Computed values

Crystal & Symmetry & Case & Functional & Volume [Å³ per atom] & experiment \\
\hline
B4 Cu1 Ti3 & Pmmm & - & DFT-r2SCAN & 9.9 & - \\
LuIr4Au & F-43m & - & MACE-MPA-0 (machine-learned potential) & 17.0 & - \\
Rb2SeBr4 & I4/mmm & - & DFT-PBEsol & 37.1 & - \\
Ca1 I1 N1 Sr1 & R3m & - & DFT-PBEsol & 24.1 & - \\
ZrTiOSe & P-6m2 & - & DFT-r2SCAN & 14.7 & - \\
Al1 Ni1 P1 & P6$_3$/mmc & - & MS-B86bl & 13.6 & - \\
CdSnZn2Te4 & I-4 & +0.75% uniaxial strain along [001] & vdW-DF2 & 38.3 & - \\
Bi1 In3 Te4 & I4/mmm & - & DFT-HSE06 & 31.3 & - \\
Al1 B1 P2 & Pmn2$_1$ & uniaxial strain ε = +0.75% along [100] & DFT-r2SCAN & 15.8 & - \\
P1 Pb1 W2 & Cmm2 & - & DFT-PBEsol & 17.2 & - \\
Ca2 Cd1 O3 & Immm & - & DFT-PBEsol & 13.4 & - \\
LiBF$_4$ (lithium tetrafluoroborate) & Cmcm & - & r²SCAN+D3(BJ)-ATM & 10.1 & LiBF4 (P3121): volume = 12.67 Å³/atom (200 K, diffraction) \\
Cl1 H1 Hg1 & P1 & - & rVV10 & 23.1 & - \\
Zn2Cd2SSeTe2 & Fmm2 & - & DFT-r2SCAN & 27.7 & - \\
LaYO2 & R-3m & - & DFT-PBEsol & 20.4 & - \\
ordered Sc$_{0.5}$Al$_{0.5}$N & P4/mmm & external pressure of 6 GPa & vdW-DF3-opt1 & 9.7 & - \\
cubic strontium fluoride & - & - & BEEF-vdW & 17.3 & volume = 15.54 Å³/atom (diffraction) \\
Br1 C2 N2 Rb1 & C2/m & - & WC & 29.2 & - \\
Co4 Si1 & I4/m & - & DFT-r2SCAN & 10.8 & - \\
As1 Ga3 N2 & Cmc2$_1$ & - & PET-OMAD-S (machine-learned potential) & 14.3 & - \\
C1 Si1 W2 & Pmc2$_1$ & - & r²SCAN+D3(BJ) & 12.4 & - \\
BaIn2 & P63/mmc & - & DFT-PBEsol & 31.5 & - \\
Ba2 La1 Nb1 O6 & I4/m & - & PET-OMAD-S (machine-learned potential) & 16.1 & Ba2 La1 Nb1 O6 (C2/m): volume = 16.10 Å³/atom (diffraction) \\
D022 TiAl3 & I4/mmm & - & MACE-MPA-0 (machine-learned potential) & 15.6 & - \\